Calculated properties

Within PBEsol, MnFe2Ni9 in P-3m1 (-1.5% biaxial strain in the (0001) plane) is found to have a calculated Eg of 0.00 eV. NbRuCo2 in P4/mmm was studied in PBEsol, where its volume per atom equals 12.5 A^3/atom. KSbO3 in R-3 was studied in PBEsol (remark: doubtful), where its hole effective mass (harmonic mean over directions) equals 3.771 m_0. In the lab, unstrained InSb (zincblende, F-43m) shows a highest zone-centre phonon of 179.6 cm⁻¹ (300 K, polarized micro-Raman). Within r²SCAN, indium(III) antimonide (-0.5% uniaxial strain along [111]) (remark: without LO-TO splitting) is found to have a maximum zone-center phonon frequency (no LO-TO splitting) of 175 cm-1. Within r²SCAN, WMoO6 in P4/mmm (at 7.5 GPa) is found to have a relative volume change of -2.862 %. Zn5S4Se in R3m (at 6 GPa) was studied in PET-OMat-S (machine-learned potential), where its volume per atom equals 19.3 A^3/atom. Within PBE+rVV10L, LiPO2 in P3m1 is found to have a hole effective mass (harmonic mean over directions) of 0.509 m_0. Ba3WO6 in R-3 was studied in PBEsol, where its volume per atom equals 18.3 A^3/atom. Na3Li3P2 in P3m1 was studied in r²SCAN (remark: doubtful: it includes the strain energy of another functional's geometry), where its formation energy from the elements equals -0.57 eV/atom. Within LDA, Re2SSeTe2 in P3m1 is found to have a volume per atom of 20.3 A^3/atom. CdZn4Te5 in I-4m2 (at 2 GPa) was studied in PBE+D4, where its volume per atom equals 28.7 A^3/atom. Nd2S2Te in P-3m1 was studied in PBE, where its magnetic moment per atom equals 1.20 Bohr magnetons per atom. In the lab, LiNbO3 (R3c) shows a smallest direct gap of 4.3 eV (single crystal, 298 K, direct transition). LN in R3m was studied in HSE06, where its calculated smallest valence-to-conduction band gap at the same k-point equals 5.086 eV. Ba2CoAlF9 in P21 was studied in PBE+U, where its magnetic moment per atom equals 0.23 Bohr magnetons per atom. Within PBEsol, chalcopyrite AgGaSe2 in I-42d (+1.6% uniaxial strain along [100], other dimensions held) is found to have an avg. NN distance rNN of 2.490 Å, a shortest center-to-vertex distance in the Ga coordination polyhedron of 2.446 Å and a longest Ga bond length in the first coordination shell of 2.448 Å. Co2NiCu in I4/mmm was studied in PBE, where its intraband plasma frequency ωp (E ∥ c) equals 6.068 eV, its ⟨ρλ⟩ (orientational average) equals 6.630 10⁻¹⁶ Ω m², its basal-plane ρλ equals 6.463 10⁻¹⁶ Ω m² and its ρ0 × λ (∥ c) equals 6.991 10⁻¹⁶ Ω m².